AgFe3(SO4)2(OH)6 (R-3m): theory against experiment

Volume
- calculated, r²SCAN+U: 9.92 Å³/atom
- experiment: 9.84 Å³/atom (183 K, diffraction)

Density
- calculated, r²SCAN+U: 3.67 g/cm³
- experiment: 3.66 g/cm³ (argentojarosite)

Curie-Weiss temperature
- calculated, r²SCAN+U: -429 K
- experiment: -798 K (jarosite)